Calculated properties

GaAs (space group I4/mmm) was studied in HSE, where its calculated E_gap equals 0.00 eV. In the lab, GaAs (zincblende, F-43m) shows a band gap of 1.4 eV.

Within G0W0 from r2SCAN, InSbTe₃ (space group R3m) is found to have an onset energy of fast electron-initiated impact ionization (G0W0) of 2.63 eV, a calculated G0W0 quasiparticle gap used in the ionisation rate calculation of 0.28 eV, a G0W0 onset energy for rapid impact ionization by hot holes of 2.2 eV and a G_0W_0 lifetime τ_e at E − E_CBM = 15 eV of 0.46 fs.

Ba3In2P4 (space group C2/c) was studied in an optimally tuned hybrid (PBE-based), where its optimally tuned short-range exact-exchange fraction equals 19.3 % and its Wannier spread Ω of the orbital used for tuning equals 3.71 Å².

Within Boltzmann equation in r2SCAN, briartite (FeCu₂GeS₄) is found to have a fractional contribution of intermode tunnelling to κ_ph at T = 300 K from the phonon Boltzmann equation in r2SCAN of 1.65 % and a mean fractional phonon linewidth at T = 300 K from r²SCAN Boltzmann transport calculations of 2.32 %.

Within r2SCAN+rVV10, Be₂ZnSe₃ (space group Imm2) is found to have a shear modulus of 46 GPa and a modulus of elasticity in tension of 114 GPa.

The (001) surface of Ga₃Zn₂Mg₃ (space group Pmmm) was studied in r²SCAN, where its surface energy γ equals 0.76 J/m2.

3R-copper(I) gallium oxide was studied in r2SCAN+rVV10, where its compression modulus equals 179 GPa. In experiments on CuGaO2 (R-3m), the bulk modulus is 202 GPa (delafossite, powder).

In₆LiNa₁₂ (space group R3̄) was studied in r2SCAN+rVV10, where its crystallographic density D_x equals 3.05 g/cm3, its decomposition energy ΔE_d (compound minus competing phases) equals 20 meV per atom, its crystal binding energy relative to isolated atoms equals 1.79 eV per atom and its density of states at the Fermi energy equals 0.44 per eV per atom.